DFT results

Calculations on α-GaAsO4 in P3121 (+3% biaxial strain in the (11-20) plane, other dimensions held) with LDA yield an electron effective mass of 0.47 m_0.
Calculations on Ca2TiRuO6 in No. 123 with PBE yield a V/N of 12 A^3/atom.
Calculations on Fe3Si in No. 221 with PBEsol yield a V/N of 11 A^3/atom. Measurements on Fe3Si (Fm-3m) find a volume of 11.34 Å³/atom (diffraction).
With r2SCAN, we obtain for Ge3Hf3N8 in No. 174 a relative permittivity εr (electronic contribution, averaged over directions) of 5.447 and a n_avg (long-wavelength limit, mean over directions) of 2.334.
With r2SCAN, we obtain for TiZr2O6 in No. 164 a V/N of 10 A^3/atom.
Calculations on Au2Cu2BiSb in No. 107 with PBEsol yield a bulk resistivity × MFP, c direction of 10.74 10⁻¹⁶ Ω m².
Calculations on WMoS2Se2 in P3m1 (+3.6% shear strain between [11-20] and [0001]) with GFN1-xTB (tight binding) yield a calculated smallest direct gap of 0.931 eV. As measured, WMoS2Se2 (alloy, P63/mmc) has an optical gap of 1.74 eV (nanostructure, UV-Vis absorbance).
With PBE, we obtain for KRbAl2Ge2O8 in P3 (+1% biaxial strain in the (0001) plane) an ε⊥ (normal to the (0001) plane) of -0.361 %.
With WC, we obtain for GaInO3 in No. 161 (biaxially strained by -1.5% in the (0001) plane) a V/N of 11 A^3/atom. Measurements on unstrained GaInO3 (P63/mmc) find a volume of 11.42 Å³/atom (diffraction).
With r2SCAN, we obtain for BaTaO3 in No. 221 (cell parameters taken from BaCeO3) an electronic density of states near the Fermi level (within about 0.2 eV) of 0.345 states/eV per atom.
Calculations on TaNbC2 in No. 187 (biaxially strained by -2.4% in the (0001) plane) with LDA yield a wavenumber of the lowest-lying optical phonon at the Brillouin zone centre (negative if imaginary) of 140.1 cm-1.
With LDA, we obtain for Hg2SnSe2Te in No. 139 a formation energy per atom of -0.2 eV atom⁻¹.
Calculations on Hf4PtSi3 in Pm (on the lattice of Ti4PtSi3) with PBE yield an electronic density of states near the Fermi level (within about 0.2 eV) of 0.534 states/eV per atom.
Calculations on SnSiO4 in No. 4 (pressurized to 4.5 GPa) with HSE06@PBE yield a calculated band-gap energy of 4.1 eV.
With HSE06@PBE, we obtain for Ba2SrSO6 in No. 225 a calculated band-gap energy of 5.7 eV.
With PET-OMAD-S (machine-learned potential), we obtain for Hf4Sn2SiGeO16 in No. 115 (ε = -3% along [100], all other strain components zero) (remark: doubtful: the cells may differ in a second way, such as a distortion that only some of them made, so their differences needn't come from the stated change) an energy difference ΔE with respect to the unstrained lattice of 10.84 meV/atom and a uniaxial stress (tension positive) of -10.71 GPa.
Calculations on CsLiClBr in No. 160 (pressurized to 1.5 GPa) with WC yield a V/N of 27 A^3/atom.
With PET-OMat-S (machine-learned potential), we obtain for PbSi7 in No. 160 a wavenumber of the lowest-lying optical phonon at the Brillouin zone centre (negative if imaginary) of 45.30 cm-1.
With PET-OMat-S (machine-learned potential), we obtain for In2Al5P2Sb5 in No. 8 a wavenumber of the lowest-lying optical phonon at the Brillouin zone centre (negative if imaginary) of 35.99 cm-1.
Calculations on CdIn4As4S in No. 160 (biaxially strained by +1% in the (10-10) plane) with SevenNet-0 (machine-learned potential) yield a V/N of 29 A^3/atom.
Calculations on LiAsCr4O8 in No. 119 (biaxially strained by +1% in the (001) plane) with vdW-DF yield a maximum atom-resolved spin moment of 2.672 μB.
With r2SCAN, we obtain for LaAl2Ge2 in No. 164 (biaxially strained by +1.5% in the (0001) plane) a wavenumber of the lowest-lying optical phonon at the Brillouin zone centre (negative if imaginary) of 99.79 cm-1.
With r2SCAN, we obtain for Sn3SSe2 in No. 71 (cell parameters taken from Pb3SSe2) a mean NN distance of 3.028 Å and a ⟨dNN⟩ (Sn site, 6-fold coordination) of 3.056 Å.
With PW91, we obtain for CuO in No. 131 an electronic density of states near the Fermi level (within about 0.2 eV) of 0.570 states/eV per atom and a mean carrier speed at the Fermi energy of 2.858 10⁵ m/s.